At the revPBE level, NaCl-type strontium sulfide shows a V/N of 28.6 Å³/atom. Experiment gives SrS (Fm-3m) a volume of 27.27 Å³/atom (diffraction).

According to PBE+D3(BJ), beta-cristobalite silica (space group #122) (+1.5% equibiaxial strain in (001)) has a V/N of 13.8 Å³/atom. In the lab, unstrained SiO2 (P3121) shows a volume of 12.62 Å³/atom (diffraction).